Simulation summary

When GaSb (F-43m) is measured, the bulk modulus is 57 GPa.
Task: estimate the RPBE result for 2H-GaSb.
Answer: incompressibility 40 GPa

Experiment gives InGaP2 (phase not stated) a band gap of 1.83 eV (p-type layer in tandem cell).
Q: What does DFT-PBEsol give for orthorhombic InGaP2 (indium gallium phosphide) [Pmn2_1, #31] (-1% strain applied along the [100] axis)?
A: The calculated band gap is 0.9 eV.

Q: What does rev-vdW-DF2 give for trigonal Ga2In2S2TeSe [P31m, #157] (remark: doubtful: it includes the strain energy of another functional's geometry)?
A: The formation energy from the elements is -0.5 eV atom⁻¹.

Q: What does DFT-PBE give for trigonal SnC2Si9 [P3, #143]?
A: The mean atomic volume is 17 Å^3/atom.